Formula	Space group	Case	experiment	Functional	Remark	Result
ordered ZnS$_{0.25}$Se$_{0.75}$	Pmm2, #25	-	-	rev-vdW-DF2	doubtful: the average over energy may be far from the value at the Fermi level itself, and can even change the other way	N(E) within ~0.2 eV of E$_F$ 0.172 states/eV per atom
CaZnGeBi$_2$	P$\bar{6}$m2, #187	-	-	rev-vdW-DF2	-	N(E) within ~0.2 eV of E$_F$ 0.419 states/eV per atom
ordered Sn$_{0.375}$Si$_{0.125}$Ge$_{0.5}$	P3m1, #156	-	-	DFT-PBE	-	N(E) within ~0.2 eV of E$_F$ 0.180 states/eV per atom
HfMoN$_2$	P$\bar{6}$m2, #187	+1.6% [1$\bar{1}$00] uniaxial strain	-	DFT-r2SCAN	-	N(E) within ~0.2 eV of E$_F$ 0.412 states/eV per atom
Si2GeSn	P3m1	-4.5% biaxial strain in the (0001) plane	-	DFT (LDA)	-	N(E) within ~0.2 eV of E$_F$ 0.256 states/eV per atom; E$_{strained}$ − E$_{unstrained}$ 40.83 meV atom⁻¹; mean biaxial stress (tension positive) -6.542 GPa
ScGe$_2$GaTe$_5$	P3m1, #156	-	-	DFT-r2SCAN	-	N(E) within ~0.2 eV of E$_F$ 0.367 states/eV per atom
TiMo$_2$Si$_2$C$_5$	R3m, #160	-	-	vdW-DF2	-	N(E) within ~0.2 eV of E$_F$ 0.468 states/eV per atom
MnZnTe2	Pnnm	-	-	DFT-PBEsol	-	N(E) within ~0.2 eV of E$_F$ 0.695 states/eV per atom; spin polarization near the Fermi level -39.82 %; largest on-site spin moment 2.963 μ_B
MnFe	P4/mmm, #123	+1.6% [001] uniaxial strain	-	DFT-PBE	doubtful	N(E) within ~0.2 eV of E$_F$ 1.564 states/eV per atom; mean Fermi velocity ⟨v$_F$⟩ 3.118 10⁵ m/s; E$_{strained}$ − E$_{unstrained}$ 2.256 meV atom⁻¹; tension-positive uniaxial stress 4.422 GPa
PtPd2	P-3m1	on the lattice of PtNi2	-	DFT-PBEsol	-	N(E) within ~0.2 eV of E$_F$ 1.411 states/eV per atom; mean Fermi velocity ⟨v$_F$⟩ 4.067 10⁵ m/s
Ga$_2$AlNAs$_2$	P3m1, #156	-	-	DFT-r2SCAN	-	N(E) within ~0.2 eV of E$_F$ 0.047 states/eV per atom
Cr$_2$Se$_3$	R$\bar{3}$, #148	-	ordered moment 2.6 μB (for Cr, 6.5 K, quoted from the magnetic structure study of Adachi et al.)	DFT (LDA)	-	N(E) within ~0.2 eV of E$_F$ 0.191 states/eV per atom; largest on-site spin moment 2.434 μ_B
Zn$_3$P$_2$	P$\bar{3}$m1, #164	-	-	PBEsol+D3(BJ)	-	N(E) within ~0.2 eV of E$_F$ 0.203 states/eV per atom
Ni$_2$Si$_3$	P$\bar{3}$m1, #164	-	-	DFT-PBE	-	N(E) within ~0.2 eV of E$_F$ 0.472 states/eV per atom
MnFePtNi	Pmmm, #47	-	-	DFT-PBEsol	-	N(E) within ~0.2 eV of E$_F$ 1.039 states/eV per atom; spin polarization near the Fermi level -46.99 %; largest on-site spin moment 3.301 μ_B
Sr$_2$TiRuO$_6$	P4/mmm, #123	(001) biaxial strain, ε$_∥$ = +3%, ε$_⊥$ = 0	-	optB88-vdW	-	N(E) within ~0.2 eV of E$_F$ 0.383 states/eV per atom; E$_{strained}$ − E$_{unstrained}$ 26.19 meV atom⁻¹; mean biaxial stress (tension positive) 10.62 GPa
TaSnPtS$_6$	P3m1, #156	-1% [1$\bar{1}$00] uniaxial strain	-	PBEsol+SOC	-	N(E) within ~0.2 eV of E$_F$ 0.232 states/eV per atom
NbNi$_3$	Pmmn, #59	(010) biaxial strain, ε$_∥$ = +2.4%, ε$_⊥$ = 0	-	DFT-r2SCAN	-	N(E) within ~0.2 eV of E$_F$ 0.641 states/eV per atom; E$_{strained}$ − E$_{unstrained}$ 20.66 meV atom⁻¹; mean biaxial stress (tension positive) 11.24 GPa
B2 HfOs	-	-	-	DFT-r2SCAN	-	N(E) within ~0.2 eV of E$_F$ 0.130 states/eV per atom
AuZn2Sn2	Ccc2	+0.75% uniaxial strain along [010]	-	PBE+D3(BJ)	-	N(E) within ~0.2 eV of E$_F$ 0.389 states/eV per atom
Pd$_5$Cu$_2$	C2/m, #12	[100]–[010] shear strain: +1.8%	-	DFT-PBE	-	N(E) within ~0.2 eV of E$_F$ 1.253 states/eV per atom; E$_{strained}$ − E$_{unstrained}$ 1.136 meV atom⁻¹; shear stress 1.405 GPa
MgCdGe	I$\bar{4}$m2, #119	-	-	DFT-PBE	-	N(E) within ~0.2 eV of E$_F$ 0.461 states/eV per atom; mean Fermi velocity ⟨v$_F$⟩ 8.500 10⁵ m/s
cubic Laves phase EuPd$_2$	-	-	-	DFT-PBEsol	doubtful	N(E) within ~0.2 eV of E$_F$ 1.645 states/eV per atom; spin polarization near the Fermi level 67.05 %
Ta3Co3Ge2Si	P-6	-	-	DFT-PBEsol	-	N(E) within ~0.2 eV of E$_F$ 0.799 states/eV per atom